Computed values

DFT (PBEsol) predicts that TiHf3Sr4O11 (Pm, #6) has an energy of formation of -3.2 eV/atom.

BEEF-vdW gives a neutral O vacancy (site 2 of 4) in NaLaNiWO6 (P21/m) (40-atom cell) a computed widest gap near the Fermi level of 0.692 eV and a computed gap between filled and empty levels of 0.000 eV.

DFT (r2SCAN) gives the (001) facet of titanium monoarsenide (TiAs) (P213, #198) (5.0 Å film) (remark: doubtful) a work function of 4.5 eV.

r2SCAN+rVV10 predicts that a freestanding sheet of Co2TiSe3 (P21/m, #11) (2 layers) has a net moment of 0.6 μB/atom.

DFT (r2SCAN) predicts that silicon(IV) oxide (SiO2) (P6222, #180) has a volume of 14 Å³/atom. Experimentally, it has a volume of 13.23 Å³/atom (diffraction).

DFT (PBEsol) predicts that Fe4YP11Se (Cm, #8) (remark: doubtful: the average over energy may be far from the value at the Fermi level itself, and can even change the other way) has a density of states within about 0.4 eV of the Fermi level of 0.127 states/eV per atom.

DFT (PBEsol) gives the (11-20) surface of CsCO3 (R-3c) (5.9 Å film) a surface energy of 0.2 J/m2.

PET-OMat-S (machine-learned potential) predicts that EuLi2GeS4 (I-42m, #121) has an energy of formation of -1.2 eV/atom.

HISS+SOC predicts that Pt2YCa(110) (P4/mmm, #123) (9.8 Å film) has a computed band gap of 0.0 eV.

DFT (r2SCAN) predicts that Cu substituting for Fe in CaRuFeSi2 (I-4m2) (1 in 5) (remark: doubtful: the average over energy may be far from the value at the Fermi level itself, and can even change the other way) has a density of states within about 0.4 eV of the Fermi level of 0.576 states/eV per atom.

DFT (PBEsol) gives lead orthogermanate (Pb2GeO4) (Fddd, #70) a hole mass (harmonic mean over directions) of 0.973 m_e and a highest zone-centre vibration of the computed cell of 710.2 cm⁻¹.

B1WC gives P substituting for Cu in stannite Cu2CdSnSe4 (I-42m) (1 in 10) a computed widest gap near the Fermi level of 0.826 eV and a computed gap between filled and empty levels of 0.826 eV. As measured, undoped Cu2CdSnSe4 (I-42m) has a band gap of 0.9 eV.